{"compound": "BiAu3O2Br2", "space_group": "C2/m", "method": "r2SCAN+rVV10", "enthalpy of formation [eV atom⁻¹]": -0.3}
{"compound": "BaZn(CO₃)₂", "space_group": "I-42d", "method": "r2SCAN", "enthalpy of formation [eV atom⁻¹]": -1.9}
{"compound": "cubic Laves phase GdIr₂", "experimental value": "formation enthalpy -210 kJ/mol (powder, direct synthesis calorimetry)", "method": "PBE", "enthalpy of formation [eV atom⁻¹]": -0.8}
{"compound": "ErMoB₄", "space_group": "Cmmm", "method": "PBE", "enthalpy of formation [eV atom⁻¹]": -0.6}
{"compound": "Au₃NbTe₄", "space_group": "P-43m", "method": "r2SCAN+rVV10", "enthalpy of formation [eV atom⁻¹]": -0.2}
{"compound": "Cu₃PS₄", "space_group": "I-42m", "method": "HSEsol", "enthalpy of formation [eV atom⁻¹]": -0.4}
{"compound": "PbCrSiO₅", "space_group": "P-1", "method": "r2SCAN+U", "enthalpy of formation [eV atom⁻¹]": -2.3}
{"compound": "Li4CrO5", "space_group": "F-43m", "method": "r2SCAN+U", "enthalpy of formation [eV atom⁻¹]": -2.0}